## W2MoCo (Fm-3m)
EAM (force field) results
mean atomic volume: 15.0 Å³/atom

## fcc In
revPBE results
mean atomic volume: 28.8 Å³/atom
lab value: In (I4/mmm): volume 26.02 Å³/atom (diffraction)

## orthorhombic sodium thallium manganese oxide (NaTlMnO4) (Cmcm)
PBE+U results
mean atomic volume: 14.3 Å³/atom

## NbMoN2 (Pmm2), -2.4% biaxial strain in the (001) plane
PBE results
mean atomic volume: 10.2 Å³/atom

## Hf2SnSiO8 (I-4m2), -3% biaxial strain in the (110) plane
PET-OMAD-S (machine-learned potential) results
mean atomic volume: 11.6 Å³/atom

## tetragonal ruthenium nickel germanide (RuNiGe2) (P4/mmm)
SevenNet-0 (machine-learned potential) results
mean atomic volume: 13.9 Å³/atom

## monoclinic ordered Hf0.5Ti0.5Si (P21/m)
PBEsol results
mean atomic volume: 15.7 Å³/atom

## rhombohedral ordered Ge0.1Si0.9 (R3m), -0.75% (0001) biaxial strain
PET-OMAD-S (machine-learned potential) results
mean atomic volume: 20.0 Å³/atom

## cubic copper sulfide (Cu2S) (Pn-3m)
PBEsol results
mean atomic volume: 19.3 Å³/atom
lab value: Cu2S (P43212): volume 15.02 Å³/atom (diffraction)

## tetragonal ordered Hf0.5Zr0.5SiO4 (I-4m2)
PBEsol results
mean atomic volume: 10.9 Å³/atom

## hexagonal barium titanium oxide (BaTiO3) (P63/mmc)
PET-OMat-S (machine-learned potential) results
mean atomic volume: 15.2 Å³/atom
lab value: BaTiO3 (R3m): volume 12.84 Å³/atom (diffraction)

## monoclinic CN5V6 (P2/m), -1% (001) biaxial strain
PET-MAD-S 1.6 (machine-learned potential) results
mean atomic volume: 8.6 Å³/atom